* SnSi11 (space group Pmm2): PBE formation energy 0.05 eV per atom
* Ta2W3C2N3 (space group P3m1): PET-OMAD-S (machine-learned potential) lowest zone-center optical phonon frequency (negative if imaginary) 78.47 1/cm
* MnHgSe2 (space group Cm), +3% uniaxial strain along [001]: LDA+U highest spin moment of any atom 4.469 μ_B
* CdI2, free-standing 2D crystal, +1% biaxial strain in its plane: LDA calculated bandgap 2.40 eV
* SnSi7 (space group Amm2), +2% biaxial strain in the (001) plane: r2SCAN lattice parameter along the a axis 4.022 Å, unit-cell edge length b 8.055 Å, c-axis length 11.00 Å, ρ 2.938 g cm⁻³, mean nearest-neighbour distance 2.399 Å, shortest Sn nearest-neighbour distance 2.523 Å
* Ni2Cu3Al3 (space group C2/m): r2SCAN average distance from the Ni site to its 14 nearest neighbors 2.701 Å
* Sr2ZnTeO6 (space group C2/m): SevenNet-0+D3(BJ) (machine-learned potential) (remark: without LO-TO splitting) highest phonon wavenumber at q = 0 (without LO–TO splitting) 703 1/cm
* WReSe4 (space group P-6m2): PBE (remark: doubtful: it includes the strain energy of another functional's geometry) formation energy -0.27 eV per atom
* Fe2CoNi (space group Cm), at 5 GPa: PBE total magnetic moment per atom 1.83 μ_B/atom
* CuAsCl4 (space group C2/m): PBE+D3(BJ) formation energy -0.57 eV per atom
* rock salt BaS (space group Fm-3m): HSE06@PBE calculated bandgap 3.10 eV; vs observed: band gap = 3.78 eV
* Pb2ScNbO6 (space group P4/mmm): PBEsol formation energy -2.35 eV per atom
* ordered Hf0.25Ti0.75O2 (space group Cm), -2.4% biaxial strain in the (001) plane: PBEsol (remark: doubtful) me* 2.18 m_0
* Fe3Pt2Pd3 (space group P-4m2): EAM (force field) (remark: without LO-TO splitting) highest phonon wavenumber at q = 0 (without LO–TO splitting) 234 1/cm
* Sr3Fe2O5Br2 (space group I4/mmm), +1.5% uniaxial strain along [001]: PBE+D3(BJ) calculated bandgap 0.00 eV
* Si3C (space group R3m): Tersoff (force field) average volume per atom 14.4 A^3/atom
* cubic perovskite SrFeO3, spins ferromagnetic: r2SCAN total magnetic moment per atom 0.79 μ_B/atom; vs observed: SrFeO3 (Pm-3m): saturation moment per atom = 0.7 μB (in a saturating field, 4 K, pulsed-field magnetization along [111])
* FeIn2 (space group Fmmm): PBE DOS within ~0.4 eV of EF 0.731 states/eV per atom, highest spin moment of any atom 2.159 μ_B
* ordered Zr0.25Ti0.75O2 (space group P2/m), -3% biaxial strain in the (010) plane, other dimensions held: PBEsol E_strained − E_unstrained 31.60 meV atom⁻¹, direction-averaged in-plane stress σip (positive for tension) -16.50 GPa
* Fe2CuNi (space group P3m1): EAM (force field) lowest zone-center optical phonon frequency (negative if imaginary) 67.11 1/cm
* marcasite-type FeSe2 (space group Pnnm), +1.2% uniaxial strain along [010]: PET-OMat-S (machine-learned potential) E_strained − E_unstrained 1.883 meV atom⁻¹, σ (uniaxial, tension positive) 2.995 GPa
* ordered GaSe0.25S0.75 (space group P3m1), +1.5% biaxial strain in the (0001) plane, other dimensions held: PBE0@PBE calculated bandgap 2.53 eV
* PtNi (space group P4/nmm), on the lattice of RuNi: PBE Drude plasma energy ħω_p along the c axis 5.858 eV, orientation-averaged ρλ product 5.661 10⁻¹⁶ Ω m², in-plane ρλ product 5.319 10⁻¹⁶ Ω m², out-of-plane (c-axis) ρλ product 6.493 10⁻¹⁶ Ω m²
* ordered Sc0.6Al0.4N (space group R-3m), -3% biaxial strain in the (0001) plane: PET-OMat-S (machine-learned potential) average volume per atom 9.8 A^3/atom